According to PET-OMat-S (machine-learned potential), Sr2PdGa3 in P-6m2 has a cell volume per atom of 25.8 A^3/atom.
At the r2SCAN level, rhombohedral AlIn4N5 in R3m (-1.5% uniaxial strain along [1-100]) shows a cell volume per atom of 14.5 A^3/atom.
At the AM05 level, HfZrBi in I4/mmm shows a cell volume per atom of 23.0 A^3/atom.
At the PBEsol level, Lu4Te3SeS3 in C2 shows a cell volume per atom of 25.6 A^3/atom.
According to AM05, K2NaVO8 in I-42m has a cell volume per atom of 13.5 A^3/atom.
According to LDA, orthorhombic PtTiSi in Pnma has a cell volume per atom of 14.3 A^3/atom.
According to r2SCAN, trigonal Al4Ga3InN8 in P3m1 has a cell volume per atom of 11.4 A^3/atom.
According to PET-OMat-S (machine-learned potential), hcp cadmium (remark: doubtful: it relaxed to a cell whose proportions differ from the given one's by over 8%) has a cell volume per atom of 22.7 A^3/atom. Measurements on it find a volume of 21.59 Å³/atom (diffraction).